Computed values

Compound & Symmetry & System & experimental value & Functional & Cell volume per atom [Å³ per atom] \\
\hline
CuIn$_{2}$LiTe$_{4}$ & Pc & - & - & r2SCAN+rVV10 & 31.2 \\
NaNi$_{4}$O$_{8}$ & Cmcm & - & - & r2SCAN meta-GGA & 11.8 \\
Co$_{3}$Pd$_{5}$ & P4/mmm & - & - & r2SCAN meta-GGA & 13.6 \\
AsMnNi & Pnma & - & - & r2SCAN meta-GGA & 13.9 \\
Rb2CuS2 & Immm & - & - & r2SCAN+rVV10 & 25.6 \\
Zn3O & P-6m2 & - & - & r2SCAN meta-GGA & 12.5 \\
Co$_{4}$Ge$_{3}$Mg$_{3}$ & P4/nmm & - & - & r2SCAN meta-GGA & 14.8 \\
IrSe2 & P-3m1 & no spin & IrSe2 (Pnma): volume = 19.35 Å³/atom (diffraction) & r2SCAN+rVV10 & 21.5 \\
Zn2GaO3(NO3) & P-1 & - & - & r2SCAN+rVV10 & 11.8 \\
Co$_{4}$H$_{5}$V & I4/m & - & - & r2SCAN meta-GGA & 6.3 \\
SbSnTe & P-3m1 & - & - & r2SCAN+rVV10 & 32.5 \\
NbO$_{6}$V$_{2}$ & P2$_{1}$ & - & - & r2SCAN+U & 10.7 \\
BFe$_{9}$Lu$_{2}$ & P6/mmm & - & - & r2SCAN meta-GGA & 13.6 \\
NdYSc2O6 & I-4m2 & - & - & r2SCAN meta-GGA & 15.6 \\
FeNi & R-3m & - & FeNi (P4/mmm): volume = 11.49 Å³/atom (diffraction) & r2SCAN meta-GGA & 11.2 \\
In$_{2}$O$_{6}$W & Pbcn & NM calculation & - & r2SCAN+rVV10 & 12.0 \\
Li$_{3}$Ni$_{2}$Sc & P-1 & - & - & r2SCAN meta-GGA & 16.9 \\
Br$_{2}$C$_{2}$Cd & P-3m1 & - & - & r2SCAN+D4 & 22.4 \\
GaMn$_{13}$Pd$_{7}$ & Imm2 & - & - & r2SCAN meta-GGA & 14.7 \\
Al2Ge & Pmma & - & - & r2SCAN meta-GGA & 18.3 \\
NdAlBi2 & P2_1/m, monoclinic & - & - & r2SCAN+rVV10 & 29.9 \\
Pr$_{2}$Pt$_{3}$Rh & R-3m & - & - & r2SCAN meta-GGA & 19.4 \\
CoFeLi$_{4}$S$_{4}$ & I222 & - & - & r2SCAN meta-GGA & 16.2 \\
CrO$_{4}$Sb$_{2}$ & P4$_{2}$/mbc & - & - & r2SCAN meta-GGA & 14.1 \\